With DFT (PBE), we obtain for Y3CH5 [P-62m, hexagonal] (remark: doubtful: it includes the strain energy of another functional's geometry) a formation energy from the elements of -0.23 eV per atom.

With DFT (PBEsol), we obtain for Ti2Si3C5 [P3m1, trigonal] a formation energy from the elements of -0.16 eV per atom.

With PET-OMat-S (machine-learned potential), we obtain for IrCoSi2 [P4/mmm, tetragonal] (remark: doubtful: it relaxed to a cell whose proportions differ from the given one's by over 8%) a formation energy from the elements of -0.36 eV per atom.

With DFT (PBEsol), we obtain for MgCdSn2O6 [R3, rhombohedral] a formation energy from the elements of -1.86 eV per atom.

Calculations on Mo6C5 [C2/m, monoclinic] with r2SCAN meta-GGA yield a formation energy from the elements of -0.01 eV per atom.

Calculations on Tl2CS [R-3m, rhombohedral] with PET-MAD-S 1.6 (machine-learned potential) yield a formation energy from the elements of 0.84 eV per atom.

With DFT (PBE), we obtain for Mg3CdZn4S8 [Pm, monoclinic] a formation energy from the elements of -1.00 eV per atom.

Calculations on BaCaTi2O6 [P4mm, tetragonal] with SevenNet-0+D3(BJ) (machine-learned potential) yield a formation energy from the elements of -3.21 eV per atom.

Calculations on Nb2W5 [C2/m, monoclinic] with DFT (PBE) (remark: doubtful: it includes the strain energy of another functional's geometry) yield a formation energy from the elements of -0.02 eV per atom.

With MACE-MPA-0 (machine-learned potential), we obtain for CdZnSn2O6 [R3] (R3 order with 50% unlike pairs) a formation energy from the elements of -1.57 eV per atom.

Calculations on WReS4 [P-6m2, hexagonal] with DFT (PBE) (remark: doubtful: it includes the strain energy of another functional's geometry) yield a formation energy from the elements of -0.53 eV per atom.

Calculations on AlTaO4 [Cmmm, orthorhombic] with DFT (PBE) (remark: doubtful: it includes the strain energy of another functional's geometry) yield a formation energy from the elements of -2.83 eV per atom.

With PET-OMAD-S (machine-learned potential), we obtain for Hf2Mo3N5 [R-3m] a formation energy from the elements of -0.92 eV per atom.

With DFT (PBEsol), we obtain for Ag2BrI [R3m] a formation energy from the elements of -0.35 eV per atom.

Calculations on In3GaAl2N6 [Cm, monoclinic] with PBE+D2 (remark: doubtful: it includes the strain energy of another functional's geometry) yield a formation energy from the elements of -0.54 eV per atom.

Calculations on RbBi2 [Fd-3m, cubic] with PET-OMat-S (machine-learned potential) yield a formation energy from the elements of -0.29 eV per atom.

With PBE+U, we obtain for Li2MnOF3 [C2/m] a formation energy from the elements of -2.82 eV per atom.

With r2SCAN meta-GGA, we obtain for Na2PO8Cl [P3] (remark: doubtful: it includes the strain energy of another functional's geometry) a formation energy from the elements of -1.05 eV per atom.

Calculations on MgGeN2 [P3m1, trigonal] with r2SCAN meta-GGA (remark: doubtful: two programs disagree under PBEsol) yield a formation energy from the elements of -0.55 eV per atom.

With LAK, we obtain for PdCu3InBi [P-6m2, hexagonal] (remark: doubtful: it includes the strain energy of another functional's geometry) a formation energy from the elements of 0.16 eV per atom.

Calculations on Ni2AlSe2 [I4/mmm, tetragonal] with DFT (PBE) yield a formation energy from the elements of -0.06 eV per atom.

Calculations on CsBiO2 [C2/c, monoclinic] with MACE-MPA-0 (machine-learned potential) yield a formation energy from the elements of -1.48 eV per atom.

With PBE+D3, we obtain for alpha-cristobalite SiO2 a formation energy from the elements of -2.77 eV per atom. Experimentally, SiO2 (P41212) has a formation enthalpy of -908.3 kJ/mol (298 K).

With DFT (PBEsol), we obtain for CdSc2S4 thiospinel a formation energy from the elements of -1.59 eV per atom.

Calculations on ScVHg [I4mm] with PET-OMat-S (machine-learned potential) (remark: not the ground state) yield a formation energy from the elements of 0.11 eV per atom.

Calculations on Ba2LaSbO6 [C2/m] with r2SCAN meta-GGA yield a formation energy from the elements of -2.86 eV per atom.

Calculations on a free-standing 2D crystal of SnCdSe2 with SevenNet-l3i5 (machine-learned potential) yield a formation energy from the elements of -0.39 eV per atom.

With MACE-MPA-0 (machine-learned potential), we obtain for RhO2 [I41/amd, tetragonal] a formation energy from the elements of -0.74 eV per atom. Experiment gives RhO2 (P42/mnm) a formation enthalpy of -245 kJ/mol (extrapolated from measurements at 850 to 1,050 K, at 298 K, from a solid-state electrochemical cell's emf).

Calculations on SmRuSi [P4/nmm, tetragonal] with DFT (PBE) yield a formation energy from the elements of -0.70 eV per atom.

Calculations on GeHf2N4 [Pm, monoclinic] with DFT-LDA (remark: doubtful: it includes the strain energy of another functional's geometry) yield a formation energy from the elements of -1.19 eV per atom.

With rev-vdW-DF2, we obtain for RuPdSi2 [P21, monoclinic] (remark: doubtful: it includes the strain energy of another functional's geometry) a formation energy from the elements of -0.53 eV per atom.

Calculations on Zr2TiMoSi8 [P2] with DFT (PBE) yield a formation energy from the elements of -0.51 eV per atom.